r2SCAN+rVV10 predicts that hexagonal YRh in P6_3/mmc has a mean atomic volume of 22 Å3/atom. As measured, YRh (Pm-3m) has a volume of 19.77 Å³/atom (diffraction). PET-OMat-S (machine-learned potential) predicts that Ir2PtNi in I-4m2 has a bulk modulus B of 271 GPa. DFT-HSE06 predicts that wolframite-type ScNbO4 in P2/c has a mean interatomic distance between scandium and its 6 nearest neighbouring atoms of 2.123 Å. HSE06+BSE predicts that monoclinic TiCl2Br2 in P2/c has an E_b^exc of the direct-exciton ground state of 1.763 eV and an E_X (lowest bright state) of 2.434 eV. DFT-r2SCAN gives tetragonal Mo2RhCo in I4/mmm a formation energy from the elements of 0.0 eV per atom. DFT-PBEsol predicts that C15 TaV2 in Fd-3m has a ν_H of 0.411, an isotropic aggregate V_P of 4.974 km s⁻¹, a polycrystalline transverse sound velocity of 1.932 km s⁻¹ and an elastic Debye temperature θ_D of 266.8 K. As measured, TaV2 (Fd-3m) has a Poisson's ratio of 0.375 (300 K, resonant ultrasound spectroscopy) and a Debye temperature of 295 K (polycrystal, from elastic constants, resonant ultrasound spectroscopy). mBEEF gives MoRuSi in P-6m2 a formation energy from the elements of -0.3 eV per atom. vdW-DF-cx predicts that AuIn2 in I4/mcm (remark: doubtful: it includes the strain energy of another functional's geometry) has a formation energy from the elements of -0.2 eV per atom. Measurements on AuIn2 (Fm-3m) find a formation enthalpy of -18 kcal/mol (298.15 K). DFT-PBEsol predicts that tetragonal CoCuF4 in P-42_1m (2:2 superlattice) has a mean atomic volume of 11 Å3/atom. DFT-PBEsol predicts that monoclinic LiAuP2 in Cc has an a of 6.351 Å, a b of 9.464 Å, a lattice parameter c of 5.347 Å, a density ρ of 6.455 g/cc, a mean NN distance of 2.341 Å and an angle between the a and c axes of the conventional cell of 121.7 °. DFT-PBEsol gives orthorhombic Mn3Fe3Co2 in Pmm2 (1:1 superlattice) a density ρ of 9.381 g/cc, a mean NN distance of 2.387 Å, an a of 3.866 Å, a b of 4.886 Å, a lattice parameter c of 4.219 Å and a mean interatomic distance between manganese and its 12 nearest neighbouring atoms of 2.416 Å. DFT-HSE06 predicts that tetragonal YLuLa6O2 in P4/mmm (1:1 superlattice) has a mean atomic volume of 28 Å3/atom.